Simulation summary

NiAs-type CrTe (P6$_3$/mmc) (+1% equibiaxial strain in (0001)) was studied in DFT (PBEsol) (remark: not the ground state), where its average DOS within approximately ±0.2 eV of the Fermi level equals 1.197 states/eV per atom, its average band velocity magnitude at E$_F$ equals 3.053 10⁵ m/s and its highest spin magnetic moment among all atomic sites equals 3.656 Bohr magnetons. Experimentally, unstrained CrTe (NiAs type, P63/mmc) has an ordered moment of 2.45 μB (for Cr).

Rh (Fm-3m) was studied in DFT (PBE), where its average DOS within approximately ±0.2 eV of the Fermi level equals 1.371 states/eV per atom, its average band velocity magnitude at E$_F$ equals 5.839 10⁵ m/s, its modulus of rigidity (Hill average) equals 153.4 GPa, its VRH-averaged elastic modulus E equals 384.3 GPa, its C$_{11}$ equals 412.5 GPa and its C$_{12}$ equals 181.6 GPa. Measurements on Rh (Fm-3m) find a shear modulus of 154.2 GPa (single crystal, Voigt average of elastic constants measured at room temperature), a Young's modulus of 379 GPa (293 K, low reliability), a C11 of 413 GPa (single crystal) and a C12 of 194 GPa (single crystal).

Within r2SCAN meta-GGA, cubic Te (Pm$\bar{3}$m) (under uniaxial strain of -3% in the [110] direction) is found to have an average DOS within approximately ±0.2 eV of the Fermi level of 0.554 states/eV per atom, an average band velocity magnitude at E$_F$ of 15.69 10⁵ m/s and a tension-positive uniaxial stress of -0.574 GPa.

trigonal ZrTaS$_3$Te (P3m1) was studied in DFT-LDA, where its average DOS within approximately ±0.2 eV of the Fermi level equals 0.784 states/eV per atom.